Relaxed structures from a DFT study of Zr on Ce's site in CeO2 (Fm-3m)

They can include metastable forms and reference structures, such as a clean host or a free molecule. Learned potentials proposed many of the starting structures, and made any amorphous part.

A periodic cell (Ce38O78Zr, charge +3, atomic moments summing to 0.9 μB), relaxed in r2SCAN with forces of up to 0.11 eV/Å left:
117
Lattice="-8.1565 5.4377 8.1565 -8.1565 -8.1565 5.4377 8.1565 5.4377 8.1565" pbc="T T T"
O -1.408 -1.411 1.305
Ce -2.721 0.003 2.721
O 1.369 1.368 3.821
O -3.996 -4.001 4.065
O -4.055 -1.326 4.069
O -1.321 -1.328 4.053
O -4.072 1.364 4.075
O -1.361 1.393 4.084
O -6.841 -6.84 4.639
Ce -5.221 -5.222 5.429
Ce -2.647 -2.654 5.442
Ce -5.428 0.004 5.431
Ce 0.012 0.011 5.427
Ce 2.725 2.729 5.41
Ce -2.721 2.71 5.451
O -6.88 -6.884 6
O 1.357 1.36 6.685
O -9.371 -6.925 6.773
O -6.746 -4.153 6.805
O -3.996 -4 6.804
O -6.791 -1.38 6.793
O -4.066 -1.32 6.796
O -1.332 -1.338 6.782
O -6.798 1.392 6.8
O -4.093 1.393 6.803
O -1.36 1.366 6.792
O -4.118 4.097 6.801
O -1.386 4.099 6.797
O 1.35 4.08 6.791
O 4.055 4.062 6.774
O -6.915 4.177 6.847
Ce -2.74 0.021 8.144
Ce -0.011 2.742 8.125
Ce 2.72 5.427 8.143
Ce -8.222 -5.372 8.201
Ce -5.433 -2.687 8.178
Ce -8.157 -0.001 8.157
Ce -5.479 2.75 8.159
O 1.322 1.358 9.45
O -9.516 -4.071 9.507
O -6.815 -4.055 9.526
O -4.077 -4.083 9.507
O -9.51 -1.359 9.512
O -4.081 -1.356 9.518
O -6.791 -1.325 9.515
O -1.368 -1.331 9.51
O -9.526 1.339 9.522
O -6.801 1.425 9.521
O -4.093 1.38 9.513
O -1.372 1.373 9.519
O -4.118 4.091 9.523
O -1.388 4.093 9.505
O 1.343 4.078 9.506
O 4.053 4.059 9.507
O -6.923 4.223 9.512
Ce -0.069 0.057 10.82
Ce 2.714 2.743 10.845
Ce -8.154 -2.697 10.887
Ce -2.719 -2.717 10.874
Ce -10.846 -0.003 10.854
Ce -5.423 0.017 10.882
Ce -8.141 2.712 10.889
Ce -2.72 2.713 10.874
Ce -5.371 5.368 10.931
Ce -0.001 5.428 10.871
O -6.783 -1.355 12.236
O -4.028 -1.366 12.232
O -12.287 -1.313 12.217
O -9.532 -1.346 12.241
O -4.046 1.341 12.245
O -1.338 1.316 12.223
O 1.408 1.298 12.193
O -9.469 1.382 12.244
O -6.769 1.361 12.244
O -1.34 4.05 12.235
O 1.371 4.045 12.23
O -4.059 4.062 12.228
O -1.347 6.795 12.236
O 1.363 6.779 12.234
O -1.249 -1.485 12.268
O -6.754 4.074 12.283
O -4.063 6.77 12.254
Ce -10.884 -2.699 13.598
Ce -8.144 0.01 13.605
Ce -2.681 -0.046 13.586
Ce -5.416 2.687 13.624
Ce 0.023 2.708 13.585
Ce -2.698 5.42 13.605
Ce 0.008 8.14 13.594
O -4.019 -1.375 14.948
O -1.341 1.317 14.947
O -1.339 4.044 14.945
O -9.547 -1.352 14.957
O -6.784 -1.366 14.951
O -12.316 -1.311 14.976
O -4.051 1.333 14.954
O -9.473 1.376 14.983
O -6.778 1.358 14.97
O -4.071 4.067 14.951
O -4.099 6.775 14.96
O -1.366 6.765 14.953
O -1.403 9.463 14.998
O -6.793 4.076 15.052
Ce -10.85 0.001 16.337
Ce -5.427 -0.021 16.303
Ce -8.151 2.711 16.34
Ce -2.719 2.723 16.298
Ce -5.44 5.428 16.319
Ce -2.782 8.092 16.302
Zr -0.28 10.587 16.322
O -6.767 1.342 17.684
O -9.504 1.364 17.703
O -4.074 1.354 17.684
O -4.075 4.045 17.653
O -4.108 6.764 17.674
O -6.797 4.074 17.912
Ce -5.378 2.65 18.993

A periodic cell (Ce19O40Zr, charge +4), relaxed in HSE06 with forces of up to 0.22 eV/Å left:
60
Lattice="-2.7188 5.4377 8.1565 8.1565 5.4377 2.7188 -8.1565 5.4377 -2.7188" pbc="T T T"
O -4.092 4.093 -1.339
O -4.266 6.847 -1.333
Ce -2.644 2.717 -0.019
Ce 0.014 5.447 0.009
Ce -2.782 8.079 0.036
Zr -0.218 10.434 0.018
Ce -5.364 5.323 0.078
O 1.067 1.363 0.608
O -6.812 6.794 1.113
O 1.432 6.826 1.345
O -1.415 9.422 1.319
O -4.063 4.041 1.375
O -1.352 4.034 1.355
O 1.409 4.085 1.371
O -4.061 6.74 1.395
O -4.111 9.484 1.355
O 1.243 9.573 1.357
O -1.311 6.736 1.469
Ce 2.769 5.469 2.72
Ce -5.439 8.157 2.696
Ce -2.737 10.857 2.725
Ce -0.055 2.812 2.769
Ce -2.703 5.438 2.759
Ce 0.037 8.134 2.754
O 7.089 6.67 3.998
O -1.365 9.558 4.025
O -1.413 12.275 4.048
O -1.326 4.092 4.074
O 1.348 4.082 4.109
O 1.443 6.773 4.058
O 4.23 6.774 4.07
O -4.082 6.86 4.106
O -6.809 9.548 4.094
O 1.379 9.488 4.103
O -9.607 9.575 4.128
O -4.075 9.563 4.063
O -4.17 12.259 4.096
O -1.318 6.83 4.323
Ce 0.082 5.384 5.395
Ce 2.747 8.145 5.436
Ce -2.76 8.291 5.357
Ce -0.012 10.931 5.378
Ce -2.743 13.579 5.448
Ce -5.505 10.902 5.456
O -1.298 9.532 6.743
O 1.328 12.288 6.679
O 1.181 6.865 6.787
O -4.085 9.48 6.776
O 1.458 9.622 6.797
O 4.128 9.552 6.819
O -1.401 12.257 6.783
O -3.78 6.687 6.858
O -4.168 12.175 6.852
O -1.665 6.804 7.487
Ce 0.196 8.452 8.142
Ce 2.791 10.935 8.12
Ce -0.015 13.615 8.137
O 1.415 9.6 9.512
O 1.516 12.281 9.461
O 4.054 9.435 9.558

A periodic cell (Ce19O40Zr, charge +4), relaxed in HSE06 with forces of up to 0.18 eV/Å left:
60
Lattice="-2.7188 5.4377 8.1565 8.1565 5.4377 2.7188 -8.1565 5.4377 -2.7188" pbc="T T T"
O -4.114 4.107 -1.336
O -4.163 6.854 -1.307
Ce -2.744 2.756 -0.019
Ce 0 5.442 0.009
Ce -2.762 8.082 0.05
Zr -0.191 10.455 0.005
Ce -5.374 5.35 0.078
O 1.343 1.254 0.614
O -6.811 6.8 1.087
O 1.387 6.803 1.322
O -1.394 9.438 1.321
O -1.369 4.043 1.371
O 1.392 4.043 1.374
O -4.078 4.075 1.373
O -4.081 6.762 1.446
O -4.107 9.507 1.359
O 1.247 9.558 1.357
O -1.342 6.749 1.483
Ce 2.743 5.479 2.709
Ce -5.445 8.164 2.706
Ce -2.772 10.862 2.695
Ce -0.051 2.841 2.756
Ce -2.715 5.452 2.786
Ce 0.023 8.138 2.751
O 6.962 6.668 3.833
O -1.393 12.274 3.948
O 1.406 6.779 4.048
O -1.391 9.555 4.029
O -1.32 4.1 4.081
O 1.344 4.088 4.098
O 4.142 6.806 4.07
O 1.363 9.502 4.102
O -9.597 9.557 4.113
O -6.811 9.554 4.088
O -4.084 9.556 4.059
O -4.127 12.245 4.099
O -4.085 6.854 4.201
O -1.331 6.832 4.354
Ce 0.094 5.393 5.405
Ce 2.741 8.157 5.444
Ce -2.754 8.313 5.374
Ce -0.017 10.921 5.359
Ce -2.739 13.573 5.429
Ce -5.484 10.916 5.459
O -1.383 12.237 6.734
O 1.335 12.287 6.661
O 1.295 6.874 6.785
O -4.098 9.491 6.773
O -1.32 9.495 6.751
O 4.12 9.546 6.819
O 1.435 9.622 6.803
O -4.123 12.183 6.859
O -3.93 6.683 7.037
O -1.385 6.711 7.464
Ce 0.204 8.409 8.147
Ce -0.025 13.61 8.124
Ce 2.754 10.923 8.153
O 1.424 12.297 9.446
O 1.416 9.605 9.518
O 4.074 9.436 9.553

A periodic cell (Ce19O40Zr, charge +3, net moment 1 μB), relaxed in HSE06 with forces of up to 0.18 eV/Å left:
60
Lattice="-2.7188 5.4377 8.1565 8.1565 5.4377 2.7188 -8.1565 5.4377 -2.7188" pbc="T T T"
O -4.101 4.091 -1.343
O -4.179 6.841 -1.33
Ce -2.659 2.665 -0.019
Ce 0.01 5.434 0.016
Ce -2.769 8.083 0.043
Zr -0.271 10.557 0.027
Ce -5.357 5.321 0.073
O 1.281 1.282 0.532
O -6.811 6.785 1.078
O -1.404 9.443 1.31
O -1.349 4.023 1.359
O 1.401 4.043 1.366
O -4.056 4.05 1.379
O -4.074 6.741 1.397
O 1.388 6.826 1.352
O -4.108 9.487 1.358
O 1.233 9.611 1.363
O -1.338 6.746 1.483
Ce 2.745 5.465 2.716
Ce -5.444 8.17 2.687
Ce -2.72 10.891 2.711
Ce -0.083 2.775 2.757
Ce -2.711 5.431 2.764
Ce 0.029 8.151 2.753
O -1.371 9.552 4.023
O -1.323 4.085 4.074
O 1.338 4.082 4.101
O 6.932 6.653 4.065
O 1.408 6.769 4.058
O 4.15 6.783 4.064
O -4.074 6.863 4.078
O 1.381 9.484 4.104
O -9.617 9.591 4.124
O -6.824 9.562 4.088
O -4.095 9.551 4.08
O -4.114 12.259 4.1
O -1.385 12.275 4.091
O -1.334 6.824 4.347
Ce 0.081 5.386 5.401
Ce 2.756 8.151 5.446
Ce -2.79 8.271 5.368
Ce -0.011 10.918 5.389
Ce -5.476 10.905 5.452
Ce -2.735 13.597 5.47
O 1.335 12.301 6.666
O -3.969 6.694 6.826
O 1.305 6.868 6.781
O -4.081 9.484 6.787
O -1.313 9.512 6.751
O 1.439 9.617 6.795
O 4.129 9.555 6.832
O -1.385 12.253 6.805
O -4.128 12.19 6.857
O -1.401 6.768 7.376
Ce 0.217 8.416 8.141
Ce 2.788 10.963 8.148
Ce -0.036 13.633 8.137
O 1.418 9.594 9.52
O 1.416 12.284 9.463
O 4.054 9.462 9.574

A periodic cell (Ce19O40Zr, charge +2), relaxed in HSE06:
60
Lattice="-2.7188 5.4377 8.1565 8.1565 5.4377 2.7188 -8.1565 5.4377 -2.7188" pbc="T T T"
O -4.088 4.068 -1.33
O -4.208 6.82 -1.297
Ce -2.662 2.659 -0.002
Ce 0.006 5.439 0.027
Ce -2.776 8.095 0.043
Zr -0.253 10.598 0.032
Ce -5.367 5.321 0.078
O -6.804 6.788 1.069
O -1.399 9.454 1.327
O -4.058 4.049 1.385
O -1.359 4.032 1.38
O 1.386 4.018 1.397
O 4.111 4.123 1.375
O -4.072 6.756 1.432
O -1.345 6.752 1.436
O 1.375 6.821 1.381
O -4.104 9.491 1.374
O 1.246 9.638 1.401
Ce 2.737 5.445 2.731
Ce -5.438 8.176 2.714
Ce -2.703 10.888 2.738
Ce -0.079 2.78 2.775
Ce -2.708 5.445 2.772
Ce 0.018 8.15 2.765
O -1.333 4.094 4.106
O 1.35 4.081 4.128
O 6.957 6.658 4.13
O -4.075 6.846 4.131
O 1.407 6.775 4.09
O 4.16 6.78 4.071
O -4.105 9.541 4.094
O -1.368 9.547 4.059
O 1.38 9.486 4.128
O -6.837 9.554 4.108
O -4.059 12.248 4.102
O -1.363 12.274 4.136
O -1.334 6.826 4.197
O -9.62 9.595 4.153
Ce 0.053 5.42 5.448
Ce -2.759 8.222 5.427
Ce -0.008 10.915 5.419
Ce 2.766 8.151 5.464
Ce -5.462 10.893 5.457
Ce -2.73 13.605 5.485
O 1.336 12.292 6.676
O 1.412 6.843 6.82
O -1.289 6.899 6.835
O -4.071 9.467 6.805
O 4.113 9.546 6.839
O -1.332 9.607 6.787
O 1.411 9.588 6.811
O -4.141 12.189 6.845
O -1.39 12.296 6.84
O -4.014 6.685 6.88
Ce 0.149 8.334 8.124
O -1.479 6.703 8.239
Ce 2.757 10.929 8.172
Ce -0.045 13.643 8.159
O 1.391 12.26 9.472
O 4.051 9.471 9.575

A periodic cell (Ce19O40Zr, charge +1, net moment 1 μB), relaxed in HSE06:
60
Lattice="-2.7188 5.4377 8.1565 8.1565 5.4377 2.7188 -8.1565 5.4377 -2.7188" pbc="T T T"
O -4.082 4.062 -1.337
O -4.088 6.797 -1.348
O -6.691 6.938 -1.256
Ce -2.671 2.688 -0.006
Ce -5.399 5.384 0.029
Ce 0.006 5.449 0.011
Ce -2.738 8.138 0.018
O -1.356 9.512 1.287
O 1.286 9.697 1.285
O -4.067 4.064 1.378
O -1.363 4.053 1.38
O 1.371 4.158 1.358
O -6.791 6.807 1.363
O -4.067 6.783 1.378
O -1.35 6.783 1.407
O 4.074 6.803 1.363
O 1.358 6.894 1.351
O -4.083 9.507 1.363
Ce -2.723 5.442 2.74
Ce 2.73 5.453 2.72
Ce -5.441 8.163 2.724
Ce 0.008 8.193 2.705
Ce -2.682 10.851 2.709
Ce -0.03 2.773 2.759
O 7.048 6.711 3.992
O -1.348 9.535 4.037
O 1.378 9.508 4.047
O -1.367 4.102 4.098
O 1.347 4.096 4.103
O -4.074 6.8 4.088
O 1.414 6.803 4.067
O 4.198 6.788 4.082
O -9.589 9.519 4.086
O -6.824 9.549 4.1
O -4.074 9.511 4.095
O -4.095 12.22 4.084
O -1.375 12.258 4.051
O -1.336 6.823 4.182
Ce 2.743 8.148 5.436
Ce -5.436 10.877 5.443
Ce 0.007 10.897 5.423
Ce -2.724 13.579 5.435
Ce -0.01 5.449 5.475
Ce -2.726 8.138 5.47
O -4.076 6.722 6.801
O 1.336 6.826 6.786
O -4.07 9.486 6.812
O -1.348 9.497 6.768
O 1.366 9.546 6.765
O 4.077 9.508 6.819
O -4.089 12.227 6.817
O -1.363 12.224 6.787
O 1.348 12.266 6.794
O -1.441 6.721 7.016
Ce 0.034 8.207 8.108
Ce 2.703 10.901 8.15
Ce -0.023 13.634 8.154
O 1.381 9.518 9.498
O 4.115 9.542 9.555
Zr 5.312 10.728 10.743

A periodic cell (Ce19O40Zr), relaxed in HSE06 with forces of up to 0.17 eV/Å left:
60
Lattice="-2.7188 5.4377 8.1565 8.1565 5.4377 2.7188 -8.1565 5.4377 -2.7188" pbc="T T T"
O -4.091 4.077 -1.36
O -6.842 6.748 -1.412
O -4.091 6.801 -1.36
Zr 0.003 0.006 0.007
Ce -2.698 2.695 0.006
Ce -5.446 5.439 -0.024
Ce 0.001 5.439 0
Ce -2.699 8.183 0.004
O -6.791 6.798 1.337
O -1.309 9.563 1.316
O 1.32 9.558 1.313
O -4.073 4.076 1.368
O -1.354 4.074 1.369
O 1.367 4.067 1.355
O -4.072 6.8 1.371
O -1.354 6.808 1.366
O 1.368 6.804 1.354
O -4.057 9.517 1.364
Ce 0.004 2.694 2.701
Ce -2.726 5.44 2.723
Ce 2.723 5.439 2.727
Ce -5.436 8.158 2.721
Ce 0.007 8.18 2.7
Ce -2.691 10.875 2.71
O 6.845 6.759 4.04
O -1.359 4.077 4.094
O 1.369 4.077 4.074
O -4.082 6.797 4.103
O -1.361 6.8 4.093
O 1.371 6.801 4.074
O 4.101 6.796 4.084
O -6.819 9.517 4.074
O -4.087 9.515 4.084
O -1.355 9.513 4.064
O 1.366 9.519 4.059
O -9.566 9.566 4.126
O -4.086 12.239 4.084
O -1.357 12.238 4.067
Ce -0.023 5.441 5.448
Ce 2.719 8.157 5.439
Ce -5.44 10.876 5.43
Ce 0.008 10.877 5.435
Ce -2.721 8.134 5.456
Ce -2.725 13.621 5.457
O -4.033 6.75 6.849
O -1.408 6.755 6.839
O 1.34 6.796 6.793
O -4.084 9.506 6.803
O -1.363 9.51 6.792
O 1.354 9.514 6.789
O 4.075 9.519 6.816
O -4.085 12.241 6.803
O -1.364 12.247 6.791
O 1.355 12.238 6.788
Ce -0.017 8.131 8.151
Ce 2.731 10.872 8.183
Ce -0.017 13.618 8.153
O 1.372 9.515 9.519
O 1.377 12.239 9.517
O 4.119 9.555 9.56

A periodic cell (Ce19O40Zr, charge +1, net moment 1 μB), relaxed in HSE06 with forces of up to 0.14 eV/Å left:
60
Lattice="-2.7188 5.4377 8.1565 8.1565 5.4377 2.7188 -8.1565 5.4377 -2.7188" pbc="T T T"
O -6.847 6.744 -1.641
O -4.098 4.086 -1.358
O -4.086 6.816 -1.342
Ce -2.697 2.681 -0.001
Ce -5.405 5.396 -0.023
Ce 0.011 5.439 0.008
Ce -2.715 8.153 0.022
Zr -0.112 10.753 0.007
O -6.798 6.795 1.185
O -1.325 9.538 1.305
O 1.293 9.545 1.33
O -4.069 4.072 1.364
O -1.353 4.056 1.365
O 1.379 4.077 1.369
O -4.071 6.783 1.378
O -1.351 6.794 1.434
O 1.366 6.806 1.351
O -4.067 9.508 1.367
Ce -0.037 2.735 2.693
Ce -2.727 5.443 2.747
Ce 2.722 5.446 2.726
Ce -5.432 8.157 2.696
Ce 0.016 8.171 2.732
Ce -2.704 10.882 2.715
O 6.835 6.725 4.047
O -1.364 9.524 4.047
O -1.344 4.077 4.077
O 1.36 4.08 4.094
O -4.08 6.818 4.094
O 1.375 6.793 4.064
O 4.1 6.796 4.073
O -6.818 9.533 4.08
O -4.091 9.523 4.094
O 1.373 9.51 4.068
O -9.578 9.552 4.11
O -4.084 12.241 4.091
O -1.36 12.25 4.072
O -1.356 6.801 4.246
Ce 2.73 8.157 5.435
Ce -5.441 10.89 5.436
Ce 0.001 10.886 5.403
Ce 0.025 5.407 5.455
Ce -2.757 8.182 5.458
Ce -2.717 13.611 5.455
O 1.352 12.256 6.714
O -4.044 6.736 6.832
O 1.351 6.821 6.785
O -4.082 9.5 6.801
O -1.348 9.523 6.771
O 1.379 9.546 6.788
O 4.094 9.53 6.819
O -4.081 12.231 6.831
O -1.362 12.247 6.794
O -1.41 6.755 7.059
Ce -0.029 13.619 8.145
Ce 0.074 8.231 8.15
Ce 2.743 10.905 8.163
O 1.392 9.538 9.515
O 1.373 12.253 9.488
O 4.116 9.544 9.576

A periodic cell (Ce19O40Zr, charge +4), relaxed in DD-RSH-CAM with forces of up to 0.15 eV/Å left:
60
Lattice="-2.7188 5.4377 8.1565 8.1565 5.4377 2.7188 -8.1565 5.4377 -2.7188" pbc="T T T"
O -4.092 4.084 -1.332
O -4.265 6.834 -1.332
Ce -2.642 2.715 -0.023
Ce 0.016 5.454 0.017
Ce -2.784 8.071 0.043
Zr -0.227 10.437 0.02
Ce -5.356 5.31 0.104
O 1.044 1.375 0.582
O -6.807 6.796 1.112
O 1.438 6.828 1.343
O -1.421 9.426 1.316
O -4.115 9.487 1.348
O -4.055 4.047 1.38
O -1.353 4.037 1.36
O 1.414 4.075 1.375
O -4.057 6.737 1.405
O 1.238 9.584 1.359
O -1.306 6.745 1.473
Ce 2.781 5.476 2.71
Ce -5.449 8.157 2.686
Ce -2.751 10.862 2.72
Ce -0.065 2.803 2.776
Ce -2.691 5.436 2.768
Ce 0.048 8.139 2.756
O 7.076 6.678 4.006
O -1.365 9.547 4.013
O -1.316 4.072 4.078
O 1.346 4.094 4.1
O 1.452 6.78 4.058
O 4.22 6.785 4.07
O -4.086 6.86 4.093
O -6.798 9.549 4.091
O 1.38 9.491 4.118
O -9.605 9.585 4.129
O -4.075 9.556 4.055
O -4.174 12.251 4.103
O -1.418 12.262 4.059
O -1.317 6.819 4.325
Ce -2.764 8.302 5.336
Ce 0.103 5.379 5.384
Ce 2.759 8.146 5.443
Ce -0.016 10.928 5.377
Ce -5.509 10.899 5.464
Ce -2.749 13.574 5.453
O -1.289 9.524 6.743
O 1.325 12.284 6.678
O -3.792 6.709 6.845
O 1.179 6.865 6.786
O -4.083 9.49 6.773
O 4.139 9.549 6.821
O 1.463 9.607 6.811
O -1.404 12.257 6.787
O -4.169 12.185 6.856
O -1.698 6.819 7.479
Ce 0.208 8.45 8.147
Ce 2.795 10.938 8.11
Ce -0.012 13.617 8.127
O 1.423 9.58 9.508
O 1.513 12.274 9.456
O 4.05 9.444 9.558

A periodic cell (Ce19O40Zr, charge +4), relaxed in DD-RSH-CAM with forces of up to 0.12 eV/Å left:
60
Lattice="-2.7188 5.4377 8.1565 8.1565 5.4377 2.7188 -8.1565 5.4377 -2.7188" pbc="T T T"
O -4.119 4.097 -1.334
O -4.142 6.84 -1.31
Ce -2.737 2.76 -0.029
Ce -0.004 5.445 0.005
Ce -2.757 8.085 0.05
Zr -0.188 10.463 0.003
Ce -5.367 5.341 0.094
O 1.361 1.26 0.7
O -6.817 6.794 1.091
O 1.383 6.797 1.317
O -4.111 9.514 1.343
O -1.391 9.453 1.324
O 1.247 9.538 1.35
O -1.371 4.048 1.364
O 1.395 4.045 1.378
O -4.077 4.083 1.37
O -4.082 6.766 1.445
O -1.343 6.761 1.478
Ce 2.749 5.481 2.7
Ce 0.031 8.139 2.745
Ce -5.449 8.158 2.704
Ce -2.78 10.858 2.688
Ce -0.056 2.849 2.767
Ce -2.712 5.452 2.786
O 6.951 6.677 3.811
O 1.409 6.776 4.044
O -4.078 9.545 4.039
O -1.385 9.553 4.031
O -1.401 12.27 3.952
O -1.318 4.091 4.073
O 1.335 4.086 4.104
O 4.144 6.817 4.071
O 1.367 9.5 4.104
O -9.594 9.568 4.106
O -6.804 9.556 4.095
O -4.141 12.238 4.1
O -4.083 6.849 4.191
O -1.335 6.828 4.349
Ce -2.754 8.335 5.347
Ce 0.099 5.386 5.397
Ce 2.739 8.151 5.446
Ce -0.012 10.924 5.359
Ce -2.744 13.57 5.434
Ce -5.489 10.92 5.467
O -1.317 9.491 6.749
O -1.379 12.238 6.732
O 1.339 12.283 6.663
O 1.273 6.875 6.777
O -4.104 9.499 6.757
O 4.121 9.537 6.817
O 1.44 9.621 6.807
O -4.11 12.195 6.859
O -3.924 6.691 7.016
O -1.414 6.707 7.561
Ce 0.204 8.411 8.148
Ce 2.75 10.921 8.137
Ce -0.028 13.61 8.122
O 1.422 12.281 9.447
O 1.418 9.592 9.51
O 4.077 9.448 9.561

A periodic cell (Ce19O40Zr, charge +3, net moment 1 μB), relaxed in DD-RSH-CAM with forces of up to 0.13 eV/Å left:
60
Lattice="-2.7188 5.4377 8.1565 8.1565 5.4377 2.7188 -8.1565 5.4377 -2.7188" pbc="T T T"
O -4.097 4.084 -1.339
O -4.175 6.835 -1.331
Ce -2.652 2.665 -0.027
Ce 0.007 5.437 0.017
Ce -2.77 8.085 0.044
Zr -0.269 10.556 0.029
Ce -5.348 5.314 0.093
O 1.28 1.279 0.512
O -6.807 6.794 1.081
O -1.403 9.453 1.304
O -1.354 4.03 1.356
O 1.403 4.041 1.369
O -4.062 4.066 1.384
O -4.072 6.751 1.4
O 1.388 6.822 1.352
O -4.106 9.497 1.355
O 1.233 9.603 1.369
O -1.339 6.755 1.481
Ce 2.751 5.47 2.713
Ce -5.442 8.169 2.689
Ce -2.721 10.896 2.706
Ce -0.094 2.783 2.768
Ce -2.712 5.433 2.764
Ce 0.033 8.154 2.752
O -1.375 9.546 4.015
O -1.319 4.075 4.067
O 1.336 4.091 4.109
O 6.927 6.66 4.071
O 1.409 6.775 4.055
O 4.148 6.795 4.064
O -4.077 6.853 4.075
O -4.094 9.535 4.079
O 1.378 9.489 4.111
O -9.614 9.582 4.123
O -6.818 9.556 4.091
O -4.115 12.248 4.095
O -1.387 12.27 4.097
O -1.34 6.815 4.346
Ce -2.796 8.282 5.348
Ce 0.093 5.381 5.391
Ce -0.014 10.914 5.392
Ce 2.754 8.148 5.453
Ce -5.481 10.903 5.456
Ce -2.738 13.592 5.473
O -1.309 9.515 6.748
O 1.334 12.293 6.666
O -3.983 6.706 6.825
O 1.304 6.861 6.78
O -4.081 9.494 6.784
O 4.13 9.547 6.836
O 1.439 9.604 6.802
O -1.387 12.251 6.808
O -4.128 12.202 6.855
O -1.401 6.769 7.371
Ce 0.223 8.419 8.142
Ce 2.789 10.961 8.149
Ce -0.034 13.63 8.135
O 1.42 9.583 9.518
O 1.412 12.273 9.465
O 4.059 9.475 9.575

A periodic cell (Ce19O40Zr, charge +2), relaxed in DD-RSH-CAM:
60
Lattice="-2.7188 5.4377 8.1565 8.1565 5.4377 2.7188 -8.1565 5.4377 -2.7188" pbc="T T T"
O -4.074 4.059 -1.327
O -4.213 6.814 -1.292
Ce -2.657 2.664 -0.012
Ce 0.005 5.442 0.025
Ce -2.775 8.099 0.047
Zr -0.244 10.603 0.026
Ce -5.362 5.316 0.09
O -6.801 6.789 1.067
O -1.387 9.461 1.324
O -1.37 4.037 1.377
O 1.382 4.014 1.401
O -4.072 4.066 1.39
O 4.11 4.11 1.374
O -4.069 6.77 1.44
O -1.347 6.758 1.425
O 1.373 6.818 1.388
O -4.094 9.507 1.372
O 1.263 9.634 1.4
Ce 2.742 5.447 2.73
Ce -5.437 8.18 2.716
Ce -2.705 10.892 2.736
Ce -0.085 2.784 2.786
Ce -2.704 5.452 2.771
Ce 0.016 8.145 2.765
O -1.325 4.085 4.105
O 1.358 4.082 4.133
O 6.957 6.667 4.136
O -4.073 6.839 4.136
O 1.409 6.774 4.096
O 4.161 6.796 4.068
O -4.119 9.53 4.092
O -1.382 9.539 4.056
O 1.366 9.486 4.134
O -6.844 9.55 4.112
O -4.057 12.24 4.097
O -1.363 12.268 4.142
O -1.336 6.817 4.182
O -9.624 9.59 4.151
Ce 0.061 5.417 5.446
Ce -2.764 8.227 5.418
Ce -0.013 10.911 5.426
Ce 2.764 8.148 5.472
Ce -5.467 10.89 5.457
Ce -2.731 13.598 5.489
O 1.337 12.285 6.673
O 1.411 6.836 6.827
O -1.29 6.9 6.805
O -4.058 9.476 6.802
O 4.118 9.537 6.84
O -1.321 9.611 6.789
O 1.416 9.578 6.817
O -4.145 12.199 6.838
O -1.395 12.295 6.848
O -4.023 6.696 6.884
Ce 0.148 8.331 8.127
O -1.476 6.706 8.207
Ce 2.758 10.929 8.177
Ce -0.046 13.641 8.158
O 1.384 12.248 9.47
O 4.051 9.483 9.575

A periodic cell (Ce19O40Zr, charge +1, net moment 1 μB), relaxed in DD-RSH-CAM:
60
Lattice="-2.7188 5.4377 8.1565 8.1565 5.4377 2.7188 -8.1565 5.4377 -2.7188" pbc="T T T"
O -4.074 6.782 -1.357
O -4.086 4.045 -1.326
O -6.659 6.97 -1.222
Ce -2.665 2.678 -0.005
Ce -5.388 5.369 0.037
Ce 0.008 5.452 0.013
Ce -2.747 8.13 0.012
O 1.354 6.911 1.346
O -1.366 9.498 1.29
O 1.288 9.714 1.288
O -1.363 4.04 1.385
O -4.065 4.073 1.384
O 1.371 4.177 1.361
O -6.797 6.799 1.378
O -4.07 6.786 1.371
O -1.354 6.771 1.407
O 4.073 6.785 1.367
O -4.095 9.512 1.352
Ce -2.725 5.442 2.743
Ce 2.725 5.454 2.718
Ce -5.445 8.163 2.72
Ce 0.007 8.197 2.705
Ce -2.686 10.847 2.704
Ce -0.049 2.781 2.769
O 7.046 6.71 3.994
O -1.339 9.548 4.037
O 1.385 9.501 4.039
O -1.384 12.275 4.045
O -1.371 4.107 4.096
O 1.331 4.087 4.108
O -4.072 6.792 4.079
O 1.42 6.795 4.064
O 4.2 6.797 4.088
O -9.584 9.506 4.083
O -4.067 9.505 4.09
O -6.818 9.552 4.104
O -4.104 12.216 4.086
O -1.336 6.83 4.184
Ce 2.745 8.145 5.433
Ce -5.434 10.876 5.446
Ce 0.011 10.902 5.418
Ce -2.73 13.582 5.436
Ce -0.013 5.449 5.48
Ce -2.725 8.143 5.467
O -4.081 6.73 6.79
O 1.328 6.838 6.782
O -4.07 9.498 6.814
O -1.342 9.485 6.77
O 1.363 9.547 6.755
O 4.074 9.501 6.822
O -4.081 12.239 6.814
O -1.361 12.213 6.78
O 1.355 12.269 6.806
O -1.439 6.719 7.021
Ce 0.045 8.213 8.091
Ce 2.701 10.899 8.144
Ce -0.02 13.63 8.154
O 1.384 9.503 9.486
O 4.113 9.549 9.556
Zr 5.306 10.727 10.742
